DFT results

Within r2SCAN+U, Ti₂WO₆ (space group Pnnm, #58) is found to have a net spin moment of 0.00 μB per atom. MgAlH₅ (space group P2₁/c, #14) was studied in r2SCANh (remark: the crystal is unstable), where its H₂ release energy equals 0.12 eV per molecule. SrNiAlSi2 (space group R-3m) was studied in DFT-r2SCAN, where its D_calc equals 4.07 g/cm^3, its atomization energy per atom equals 4.42 eV/atom and its Fermi-level density of states equals 0.351 per eV per atom. Within DFT-r2SCAN, Co₆RhPd (space group Fm3̄m, #225) is found to have a net spin moment of 1.64 μB per atom. Within r2SCAN+rVV10, NaBiSn₂Te₄ (space group P4/mmm, #123) is found to have an E_f of -0.42 eV/atom. Within DFT-r2SCAN, Li2CrNbO4 (space group P63/mmc) is found to have a D_calc of 5.08 g/cm^3, a signed distance to the hull of all other phases (positive above) of 0 meV per atom and an atomization energy per atom of 5.57 eV/atom. Within r2SCAN+U, FeSi₂O₆ (space group C2/c, #15) is found to have a calculated smallest direct band-gap energy E_g,dir of 1.65 eV. CoGeS₃ (space group Cc, #9) was studied in DFT-r2SCAN, where its D_calc equals 3.57 g/cm^3, its signed distance to the hull of all other phases (positive above) equals 74 meV per atom and its atomization energy per atom equals 3.88 eV/atom. The (203) surface plane of Co₂Be (space group Pnma, #62) was studied in DFT-r2SCAN, where its vacuum work function equals 4.32 eV. Within DFT-r2SCAN, aluminum antimonate (space group Cmmm, #65) is found to have an E_f of -2.31 eV/atom. BaFeN (space group Cmcm, #63) was studied in DFT-r2SCAN, where its E_f equals -0.48 eV/atom. ScGeO₂(BO₃) (space group P2₁/c, #14) was studied in DFT-r2SCAN, where its net spin moment equals 0.00 μB per atom. Sb₂B₄O₈(C₂O₄) (space group P2₁/c, #14) was studied in r2SCAN+rVV10, where its calculated VBM–CBM gap equals 3.67 eV. Within r2SCANh, TiRuO₄ (space group I4₁md, #109) is found to have a volume per atom of 10.4 Å³/atom. Within DFT-r2SCAN, SrCd₂Te₂O₇ (space group C2, #5) is found to have a D_calc of 6.03 g/cm^3, a signed distance to the hull of all other phases (positive above) of 82 meV per atom and an atomization energy per atom of 3.90 eV/atom. Within DFT-r2SCAN, the (10-17) surface of Ba2PI (space group R-3m) is found to have a surface formation energy of 0.35 J/m^2. Within DFT-HSE06, Sr₅GeAs₂ (space group Pnma, #62) is found to have a calculated smallest direct band-gap energy E_g,dir of 0.75 eV and a D_calc of 4.14 g/cm^3. Within PBEsol+DMFT at 600 K with a fixed double counting, YV₄S₈ (space group P6₃/mmc, #194) (double counting: fixed, bands: pbesol, kelvin: 600) is found to have a minimum of the magnetic-ion character at the VBM and at the CBM (DMFT, 0 if gapless or if the gap is set by a wide band) of 0.00 %. Within DFT-r2SCAN, Zr₄Mn₆InGa (space group P3̄m1, #164) is found to have a G of 64 GPa and an E-modulus of 154 GPa. Within DFT-r2SCAN, Gd₂MoO₅ (space group C2/m, #12) is found to have an E_f of -3.17 eV/atom. CsRbSc6In6(NO2)2F40 (space group Pm) was studied in DFT-r2SCAN, where its volume per atom equals 13.8 Å³/atom. Within DFT-HSE06, rutile PdF2 (space group P42/mnm) is found to have an E_f of -1.39 eV/atom. In experiments on it, the formation enthalpy is -495 kJ/mol (at 298 K, by solution calorimetry). Within DFT-r2SCAN, ScHf₃N₅ (space group P6₃/mmc, #194) is found to have a D_calc of 8.91 g/cm^3, a signed distance to the hull of all other phases (positive above) of 109 meV per atom and an atomization energy per atom of 7.07 eV/atom. Ni₆Zn₅Al (space group P2/m, #10) was studied in PBEsol+DMFT at 600 K with a fixed double counting, paramagnetic, where its band gap of the paramagnetic state from DMFT equals 0.0 eV, its m*/m_band (DMFT) equals 1.30, its DMFT Sommerfeld coefficient C_el/T per formula unit equals 12.6 mJ/(mol K²), its largest unscreened (instantaneous) local moment along one axis within DMFT equals 0.92 μB and its maximum single-axis long-lived local moment of the paramagnetic phase from DMFT equals 0.00 μB.